DFT results

BaO (P4/nmm) / PBEsol+D3(BJ) (remark: doubtful) / hole conductivity effective mass (directional harmonic mean): 1.545 m_0
monoclinic Nb$_{2}$SnNiO$_{8}$ (C2/m), +1% (001) biaxial strain / PBE+U (remark: doubtful) / hole conductivity effective mass (directional harmonic mean): 1.496 m_0
monoclinic Al$_{3}$Se$_{2}$S (Cm) / PBEsol+D3(BJ) / hole conductivity effective mass (directional harmonic mean): 0.458 m_0
monoclinic In$_{5}$AlSbAs$_{5}$ (Pm) / r²SCAN (remark: doubtful: the gap is so narrow that the bands may be inverted) / hole conductivity effective mass (directional harmonic mean): 0.061 m_0
monoclinic PbCd$_{5}$S$_{6}$ (Cm), at the lattice parameters of Cd$_{5}$HgS$_{6}$ / GLLB-SC (remark: doubtful) / hole conductivity effective mass (directional harmonic mean): 1.567 m_0
defect chalcopyrite Ga$_{2}$HgS$_{4}$ / SCAN / hole conductivity effective mass (directional harmonic mean): 0.415 m_0
tetragonal TlRbO (P4/nmm) / GGA-PBE / hole conductivity effective mass (directional harmonic mean): 1.024 m_0
trigonal ordered CdS$_{0.5}$Se$_{0.5}$ (P3m1), +2.25% (11$\bar{2}$0) biaxial strain / GGA-PBE / hole conductivity effective mass (directional harmonic mean): 0.275 m_0
antifluorite Mg2Ge (Fm-3m), at 0.5 GPa / r²SCAN / hole conductivity effective mass (directional harmonic mean): 0.204 m_0 / melting temperature: 1467 K [measured: Mg2Ge (Fm-3m) at ambient pressure: hole mass = 0.31 m_e; Mg2Ge (cubic, Fm-3m) at ambient pressure: melting point = 1117 °C]
InGaAl4As6 (C222), -1.2% biaxial strain in the (001) plane / DFT-LDA / hole conductivity effective mass (directional harmonic mean): 0.173 m_0
cubic HfSiO$_{4}$ (F$\bar{4}$3m) / GGA-PBEsol (remark: doubtful) / hole conductivity effective mass (directional harmonic mean): 1.800 m_0
orthorhombic ordered W$_{0.75}$Mo$_{0.25}$Se$_{2}$ (Pmm2), uniaxial strain ε = +1.2% along [010] / GFN1-xTB (tight binding) / hole conductivity effective mass (directional harmonic mean): 0.922 m_0 / strain energy per atom: 0.616 meV atom⁻¹ / uniaxial stress (tension positive): 0.841 GPa
tetragonal SnTiCs$_{4}$Cl$_{12}$ (P4/mmm) / AM05 (remark: doubtful) / hole conductivity effective mass (directional harmonic mean): 2.371 m_0
orthorhombic SnHfSrPbO$_{6}$ (Pmmm), pressurized to 12 GPa / vdW-DF-cx / hole conductivity effective mass (directional harmonic mean): 0.583 m_0
trigonal Te$_{2}$MoO$_{9}$ (P$\bar{3}$m1), pressurized to 9 GPa / GGA-PBEsol (remark: doubtful) / hole conductivity effective mass (directional harmonic mean): 1.246 m_0
WMoSe2Te2 (P-6m2), +1.2% biaxial strain in the (0001) plane / DFT-LDA / hole conductivity effective mass (directional harmonic mean): 0.915 m_0 / strain energy per atom: 3.531 meV atom⁻¹ / average in-plane normal stress (+ tensile, − compressive): 2.345 GPa
orthorhombic CSi$_{3}$O$_{8}$ (Cmmm) / GGA-PBE / hole conductivity effective mass (directional harmonic mean): 1.466 m_0
monoclinic Al$_{2}$GaB$_{3}$N$_{6}$ (Cm) / r²SCAN / hole conductivity effective mass (directional harmonic mean): 0.785 m_0
Ba2TiZrO6 (P4/mmm) / GGA-PBEsol (remark: doubtful) / hole conductivity effective mass (directional harmonic mean): 1.276 m_0
monoclinic Y$_{2}$SiGeO$_{7}$ (Cm) / r²SCAN (remark: doubtful) / hole conductivity effective mass (directional harmonic mean): 2.818 m_0
SiSbAsO7 (P63) / r2SCAN+D4 / hole conductivity effective mass (directional harmonic mean): 3.021 m_0
ScPb2SbO6 (Imm2) / GLLB-SC / hole conductivity effective mass (directional harmonic mean): 0.845 m_0
orthorhombic ordered Sn$_{0.25}$Ge$_{0.125}$Si$_{0.625}$ (Cmm2) / GGA-PBEsol (remark: doubtful: the gap is so narrow that the bands may be inverted) / hole conductivity effective mass (directional harmonic mean): 0.153 m_0
tetragonal TaYO$_{4}$ (P$\bar{4}$m2) / r²SCAN (remark: doubtful) / hole conductivity effective mass (directional harmonic mean): 1.351 m_0
wurtzite ZnS (P63mc) / r²SCAN / hole conductivity effective mass (directional harmonic mean): 0.475 m_0 [measured: hole mass = 1.4 m_e (along c, top)]
Al5GaWO12 (P1) / GGA-PBE (remark: doubtful) / hole conductivity effective mass (directional harmonic mean): 1.138 m_0
trigonal ordered In$_{0.5}$Ga$_{0.5}$Se (P3m1), uniaxial strain ε = -3% along [11$\bar{2}$0] / PBEsol+D3(BJ) / hole conductivity effective mass (directional harmonic mean): 0.264 m_0 / strain energy per atom: 5.152 meV atom⁻¹ / uniaxial stress (tension positive): -2.268 GPa
monoclinic ordered Mg$_{0.125}$Zn$_{0.875}$O (Pm) / GGA-PBE / hole conductivity effective mass (directional harmonic mean): 0.545 m_0
InCl$_{3}$, ultrathin sheet / rSCAN (remark: doubtful) / hole conductivity effective mass (directional harmonic mean): 2.067 m_0
trigonal GaIn$_{2}$P$_{3}$ (P3m1), +1.5% (0001) biaxial strain / GGA-PBEsol / hole conductivity effective mass (directional harmonic mean): 0.194 m_0 / strain energy per atom: 4.607 meV atom⁻¹ / average in-plane normal stress (+ tensile, − compressive): 2.097 GPa
tetragonal Sc$_{2}$BiLuO$_{6}$ (P4/mmm) / GGA-PBEsol (remark: doubtful) / hole conductivity effective mass (directional harmonic mean): 1.858 m_0
orthorhombic ordered Mg$_{0.5}$Cd$_{0.25}$Zn$_{0.25}$O (Pmm2) / GGA-PBEsol / hole conductivity effective mass (directional harmonic mean): 1.273 m_0